DFT results

Q: What does revM06 give for monoclinic Mg₂NbN₃ (C2/c, no. 15)?
A: The volume is 12.1 Å³ per atom.

Q: What does DFT (r2SCAN) give for monoclinic Ti₂Ta₂Ru₂Co₃Ni₃ (Cm, no. 8)?
A: The enthalpy of formation is -0.19 eV/atom.

Task: estimate the hybrid DFT (HSE06) result for LaAgF4 (P4/mmm) (remark: doubtful).
Answer: hole effective mass m_h* harmonically averaged over directions 7.979 m_0

Task: estimate the MACE-MPA-0 (machine-learned potential) result for guanajuatite (bismuth selenide) (biaxially strained by +1.5% in the (001) plane).
Answer: volume 30.6 Å³ per atom
In the lab, unstrained Bi2Se3 (Pnma) shows a volume of 28.11 Å³/atom (diffraction).

Task: estimate the MACE-MPA-0 (machine-learned potential) result for orthorhombic TiNb₆Ge (Amm2, no. 38) (remark: without LO-TO splitting).
Answer: top zone-centre optical mode 236 cm⁻¹

Task: estimate the DFT (r2SCAN) result for hexagonal Hf₂CAs (P6₃/mmc, no. 194) (biaxially strained by +2% in the (0001) plane).
Answer: unit cell dimension a 3.517 Å, unit-cell edge length c 12.15 Å, ρ 11.33 g/cm³, average nearest-neighbour interatomic distance 2.458 Å, minimum first-shell distance around Hf 2.370 Å and longest Hf bond length in the first coordination shell 2.370 Å

Q: What does rMS-RPBEl give for hexagonal PtZn₂Ge (P6₃/mmc, no. 194) (remark: doubtful: it includes the strain energy of another functional's geometry)?
A: The enthalpy of formation is -0.30 eV/atom.

Task: estimate the hybrid DFT (HSE06) result for cubic MoCoSi (F4̄3m, no. 216).
Answer: net spin moment 0.32 μB per atom